DFT results

Compound, Symmetry, Case, Theory, Remark, Result, experiment
Cd6SSe3Te2, C2/m, -, r2SCAN, -, electronic density of states near the Fermi level (within about 0.4 eV) 0.186 states/eV per atom, -
In3NAsSb, P3m1, at 1 GPa, PBEsol, -, relative change in volume ΔV/V0 -1.683 %, -
NbZrSi2O8, I-4m2, -3% biaxial strain in the (110) plane, PBEsol, -, a-axis length 6.630 Å; unit cell dimension c 5.746 Å; density ρ 4.854 g/cm^3; mean nearest-neighbour (NN) spacing 1.703 Å; distance from zirconium to the closest atom in its first coordination shell 2.145 Å; maximum first-shell Zr–neighbour separation r_max 2.199 Å, -
B2NP, P-6m2, -, vdW-DF2, without LO-TO splitting, highest Γ-point phonon frequency 1295 cm-1, -
CrHf4NbN6, P-3m1, -1.2% uniaxial strain along [0001], HSEsol, -, maximum local spin moment 2.360 μB, -
TiNbN2, P4/mmm, -1.5% biaxial strain in the (001) plane, PET-MAD-S 1.6 (machine-learned potential), -, V/N 9.9 A^3/atom, -
In2GaAs3, Imm2, -, PET-MAD-S 1.6 (machine-learned potential), -, E_form -0.39 eV atom⁻¹, -
trimolybdenum silicide, Fm-3m, -, PET-OMat-S (machine-learned potential), -, E_form -0.05 eV atom⁻¹, "Mo3Si (Pm-3n): formation enthalpy -125.2 kJ/mol (298 K, combustion calorimetry)"
lead metagermanate, R32, -, PBE+D3(BJ), doubtful: it includes the strain energy of another functional's geometry, E_form -1.24 eV atom⁻¹, -
rubidium auride, Pm-3m, -, PBE+D3(BJ), -, calculated direct band gap 1.557 eV, -
ordered AlAs0.2Sb0.8, R3m, -, PET-OMAD-S (machine-learned potential), -, V/N 27.8 A^3/atom, -
TiNb3Ru8, P-4m2, -, optB88-vdW, -, electronic density of states near the Fermi level (within about 0.4 eV) 1.217 states/eV per atom, -
InN, F-43m, +1% uniaxial strain along [111], PET-OMat-S (machine-learned potential), -, E_strain 0.961 meV per atom; uniaxial normal stress (compression negative) 1.942 GPa, -
InGaAlP3, P3m1, P3m1 order with 17% unlike pairs, GFN1-xTB (tight binding), -, V/N 23.1 A^3/atom, -
TaW3Ge2Si6, Cm, -, PBEsol, -, E_form -0.35 eV atom⁻¹, -
LiVNBr, P-6m2, at 4 GPa, LDA, -, electronic density of states near the Fermi level (within about 0.2 eV) 0.535 states/eV per atom; spin polarization around the Fermi energy -17.05 %; maximum local spin moment 0.694 μB, -